Simulation summary

crystal	space group	case	observed	theory	remark	computed bandgap energy [eV]
W-Cu-Ag compound WCu2Ag	P4/mmm	-	-	AM05	-	0.00
Pt3Au6ZnHg2	Cmm2	-2% biaxial strain in the (100) plane	-	PBEsol	-	0.00
Na2CrOCl5	Cm	-	-	HSE06	-	2.49
Hg-Ni compound HgNi	Pm-3m	-2.25% biaxial strain in the (001) plane	-	r2SCAN	-	0.00
Ca-Mg-Li compound CaMgLi	I4mm	-	-	HSE06	-	0.00
Ti-Rh-Pt-In compound TiRhPtIn	I-4m2	on the lattice of ScRhPtIn	-	PBEsol	-	0.00
Al4NP3	Amm2	-	-	HSE06	-	0.50
h-BN-type magnesium oxide	-	+0.75% biaxial strain in the (11-20) plane	unstrained MgO (magnesia, Fm-3m): band gap 7.8 eV	TPSSh	-	4.29
tetragonal yttrium oxyfluoride	-	-	YOF (R-3m): band gap 7.2 eV (powder)	HSE06	-	6.70
WNbS2TeSe	Pm	-	-	HSE06	-	0.00
Re-Ir compound ReIr5	Cmmm	-	-	HSE06	-	0.00
hcp nickel	P63/mmc	-	Ni (phase not stated): band gap 0 eV (a metal, no gap)	PBEsol+DMFT	-	0.00
Sr2Ru4SiGe3	Amm2	-	-	vdW-DF2	-	0.00
calcium molybdate	P2/c	-	CaMoO4 (tetragonal scheelite, I41/a): band gap 3.79 eV (powder, UV-vis diffuse reflectance)	GW (G₀W₀@HSE06)	-	5.28
Be4Mg3Se2Te5	R3m	-	-	revPBE0	-	3.20
ScSbO4	Cmmm	-2% biaxial strain in the (010) plane	-	HSE06	-	3.84
orthorhombic ruthenium diboride	-	-1% biaxial strain in the (100) plane	unstrained RuB2 (orthorhombic layered, puckered boron honeycomb, Pmmn): band gap 0 eV (metallic, no gap)	HSE06	-	0.00
CaCu5-type SrPt5	-	-2.4% biaxial strain in the (10-10) plane	-	TASK	-	0.00
ZrReSi (zirconium rhenium silicide)	P-62m	-	-	HSE06	-	0.00
Pd-Cd-Ga compound PdCd2Ga	Fmmm	-	-	PBEsol	-	0.00
Sn5Te (tin telluride)	C2/m	-	-	SOGGA	-	0.00
Zn2Si2PAs3	C2	+3% biaxial strain in the (001) plane	-	evGW0@r2SCAN	-	1.56
Cs2AuBr	Fm-3m	-	-	HSE06	-	3.70
La3As2Te	Immm	-	-	r2SCAN	-	0.00
Ba4Tl3InSb4	Cm	-	-	HSE06	-	1.01
Pb3CdS2Se2	R3m	-1.5% uniaxial strain along [11-20]	-	HSE06	-	0.96
Mo-Cu-Al compound MoCu6Al	P4/mmm	on the lattice of MoNi6Al	-	r2SCAN	-	0.00
HfFeS2	P-31m	-	-	HSE06	not the ground state	0.00
KNa3H2O2Cl2	Pm	-	-	DSH	-	8.26
Ag2Zn2TeO6	C2/m	at 4 GPa	-	TPSSh	-	1.54
Hg3ZnSe2Te2	R3m	-	-	PBEsol0	-	0.46
Li2HgTe2 (lithium mercury telluride)	I4/mmm	-	-	r2SCAN+D3(BJ)	-	0.44